Simulation summary

[DFT-HSE06] LuOCl (P4/nmm): cell volume per atom = 18.7 Å³ per atom
[DFT-r2SCAN] AlFeTh (#109): cell volume per atom = 22.0 Å³ per atom
[DFT-r2SCAN] Mn₄CdLi₂N₄ (#25): cell volume per atom = 12.6 Å³ per atom
[r²SCAN+U] MnCoF₈ (#12): cell volume per atom = 11.6 Å³ per atom
[r²SCAN+U] vanadium(V) oxide (#199): cell volume per atom = 28.1 Å³ per atom [expt.: V2O5 (Pmmn): volume 12.80 Å³/atom (292 K, diffraction)]
[r²SCAN+U] CoPa2O6 (Immm): cell volume per atom = 12.3 Å³ per atom
[DFT-PBE] lead hexafluorozirconate (#67): cell volume per atom = 14.7 Å³ per atom
[r²SCAN+rVV10] PdKS₂ (#10): cell volume per atom = 21.7 Å³ per atom
[DFT-r2SCAN] NbRuAg₂O₆ (#146): cell volume per atom = 13.1 Å³ per atom
[DFT-r2SCAN] Na₃H₃P₂O₈ (#1): cell volume per atom = 11.9 Å³ per atom
[DFT-r2SCAN] In₂PtK (#63): cell volume per atom = 26.5 Å³ per atom
[DFT-r2SCAN] Ba2CrNbO6 (R3m): cell volume per atom = 13.8 Å³ per atom
[HSEsol] CsCl-type rubidium bromide (#221): cell volume per atom = 33.8 Å³ per atom [expt.: RbBr (Fm-3m): volume 40.65 Å³/atom (diffraction)]
[DFT-r2SCAN] TaTiC₂ (#141): cell volume per atom = 10.6 Å³ per atom
[r²SCAN+rVV10] cupric chloride (#88): cell volume per atom = 20.9 Å³ per atom [expt.: CuCl2 (C2/m): volume 21.92 Å³/atom (diffraction)]
[r²SCAN+rVV10] KTl2CuO2 (Pnnm): cell volume per atom = 21.9 Å³ per atom